Computed values

Formula & Space group & Case & Theory & Remark & Result & experiment \\
\hline
ordered Ga$_{0.75}$Al$_{0.25}$N & No. 156 & cadmium-on-aluminum substitution (CdAl), doped at 1 in 4, biaxially strained by +3% in the (0001) plane & GGA-PBEsol & - & lattice constant a 3.260 Å; lattice constant c 10.27 Å; mean distance from the doped site to its 4 nearest neighbours 2.175 Å; change in volume per atom 1.368 % & - \\
C & - & substitutional phosphorus impurity (PC) in a sheet, on 1 of 32 sublattice sites & PBE+D3(BJ) & - & electron affinity 4.2 eV & - \\
WS$_2$ & - & free-standing 2D crystal & GGA-PBE & - & electron affinity 3.7 eV & - \\
InAl2As2Sb & P3m1 & - & LDA & - & elastic constant C33 121.4 GPa; elastic constant C44 27.54 GPa; Poisson's ratio (Hill average) 0.285; Vickers hardness (empirical estimate) 4.569 GPa & - \\
WMoS2Se2 & Cm & - & HSE06@PBE & - & calculated smallest direct gap 1.862 eV & WMoS2Se2 (alloy, P63/mmc): optical gap 1.74 eV (nanostructure, UV-Vis absorbance) \\
Ca$_2$WMoO$_8$ & No. 5 & zinc-on-calcium substitution (ZnCa) (site 1 of 2), on 1 of 4 sublattice sites & GGA-PBE & - & calculated widest gap near the Fermi level 3.150 eV; calculated gap between filled and empty levels 3.150 eV & - \\
cubic CoZrF6 & Fm-3m & Sc substituting for Zr, 1 in 4 & HSE & - & net spin moment of the cell 13 μB; largest spin moment on one atom 2.913 μB & - \\
Hf$_2$N$_2$ClBr & No. 160 & neutral nitrogen vacancy (VN) (site 2 of 2), 24-site supercell & PBE+D3(BJ) & doubtful & net spin moment of the cell 0.091 μB; largest spin moment on one atom 0.011 μB & - \\
AuSb2 & Pa-3 & As substituting for Sb, 1 in 16 & r²SCAN & - & density of states within about 0.4 eV of the Fermi level 0.400 states/eV per atom & - \\
PbSe & - & free-standing 2D crystal & r²SCAN & - & ionization potential 4.7 eV & - \\
In$_{10}$Al$_2$AsPSb$_{10}$ & No. 1 & - & LDA & - & formation energy -0.1 eV per atom & - \\
Sr$_2$TiRuO$_6$ & No. 123 & - & r²SCAN & - & density of states within about 0.4 eV of the Fermi level 0.359 states/eV per atom & - \\